DFT results

Task: estimate the GGA-PBE result for a (10-10) thin film of AuCuSb2 (around 11 Å in thickness).
Answer: unit cell dimension a 4.356 Å, lattice parameter b 5.354 Å, mean nearest-neighbour distance 2.679 Å and distance between the outermost atomic planes 9.865 Å

Q: What does PBE+D3(BJ) give for tetragonal iron(II) telluride?
A: The unit cell dimension a is 3.609 Å, the c lattice constant is 6.260 Å, the ρ is 7.472 g cm⁻³, the mean nearest-neighbour distance is 2.560 Å and the average interlayer spacing is 6.260 Å.
In experiments on it, a = 3.821, c = 6.269 Å (tetragonal) and the density is 6.8 g/cm³ (tetragonal, 298 K).

Task: estimate the GGA-PBE result for spinel cadmium indate in Fd-3m.
Answer: unit cell dimension a 9.316 Å, ρ 6.671 g cm⁻³, mean nearest-neighbour distance 2.216 Å and average distance between In and its 6 nearest neighbours 2.214 Å
In experiments on it, a = 9.115 Å (spinel) and the density is 6.92 g/cm³ (spinel, powder).

Task: estimate the r2SCAN meta-GGA result for B substituting for N (next to 4 Nb and 2 Ta) in TaNbN2 in Imm2 (5% B).
Answer: unit cell dimension a 2.954 Å, lattice parameter b 11.51 Å, c lattice constant 5.124 Å, ⟨d⟩ from the doped site to its 6 NNs 2.240 Å and relative change in volume per atom 0.699 %

Q: What does GGA-PBEsol give for B1 sodium hydride?
A: The unit cell dimension a is 4.791 Å, the ρ is 1.449 g cm⁻³, the mean nearest-neighbour distance is 2.396 Å and the average distance between Na and its 6 nearest neighbours is 2.396 Å.
Experimentally, it has a = 4.879 Å (fcc) and a density of 1.4 g/cm³ (rock-salt).

Task: estimate the GGA-PBE result for a Zr-on-Nb substitution in K2TaNbO6 in R3m (on 1 of 4 sublattice sites).
Answer: unit cell dimension a 5.748 Å, c lattice constant 14.11 Å, ⟨d⟩ from the doped site to its 6 NNs 2.105 Å and relative change in volume per atom 1.657 %

Task: estimate the GGA-PBEsol result for a Ga-on-Ge substitution (site 1 of 2) in Ge2SiN4 in Cc (on 1 of 8 sublattice sites).
Answer: unit cell dimension a 6.734 Å, lattice parameter b 9.477 Å, c lattice constant 5.801 Å, ⟨d⟩ from the doped site to its 4 NNs 1.889 Å and relative change in volume per atom 0.836 %

Task: estimate the GGA-PBEsol result for MnB2 in P6/mmm.
Answer: unit cell dimension a 2.987 Å and c lattice constant 2.880 Å
As measured, it has a = 3.007, c = 3.037 Å (AlB2 type).

Task: estimate the r2SCAN meta-GGA result for Mg substituting for In in ThNiIn in P31m (1 in 9).
Answer: unit cell dimension a 7.330 Å, c lattice constant 4.135 Å, ⟨d⟩ from the doped site to its 12 NNs 3.090 Å and relative change in volume per atom -0.206 %

Task: estimate the rev-vdW-DF2 result for NbWSTe3 in P3m1.
Answer: unit cell dimension a 3.474 Å and c lattice constant 13.76 Å

Q: What does GGA-PBEsol give for a Sb-on-Ge substitution (site 1 of 2) in HfZrGe2O8 in I-4m2 (on 1 of 6 sublattice sites)?
A: The unit cell dimension a is 6.699 Å, the c lattice constant is 6.374 Å, the ⟨d⟩ from the doped site to its 4 NNs is 1.942 Å and the relative change in volume per atom is 2.608 %.

Task: estimate the GGA-PBE result for alpha-germanium.
Answer: unit cell dimension a 5.768 Å
Experiment gives it a = 5.65 Å (single crystal, 300 K).

Q: What does r2SCAN meta-GGA give for MgZn2O3 in Imm2?
A: The unit cell dimension a is 3.235 Å, the lattice parameter b is 9.670 Å, the c lattice constant is 4.539 Å, the ρ is 4.750 g cm⁻³, the mean nearest-neighbour distance is 1.966 Å and the minimum nearest-neighbour distance is 1.957 Å.

Q: What does GGA-PBEsol give for an As-on-S substitution in chalcopyrite silver aluminium sulfide (on 1 of 16 sublattice sites)?
A: The unit cell dimension a is 5.639 Å, the c lattice constant is 10.51 Å, the ⟨d⟩ from the doped site to its 4 NNs is 2.466 Å and the relative change in volume per atom is 0.981 %.

Task: estimate the GGA-PBEsol result for theta-CuGa2 (at a (001) biaxial strain of -0.75%).
Answer: unit cell dimension a 2.788 Å and c lattice constant 5.787 Å
Experimentally, unstrained CuGa2 (P4/mmm) has a = 2.83, c = 5.839 Å (diffraction).

Task: estimate the GGA-PBEsol result for a two-dimensional structure of antimony triselenide.
Answer: unit cell dimension a 3.970 Å, lattice parameter b 9.968 Å, mean nearest-neighbour distance 2.691 Å, distance between the outermost atomic planes 6.008 Å and average distance between Se and its 3 nearest neighbours 2.805 Å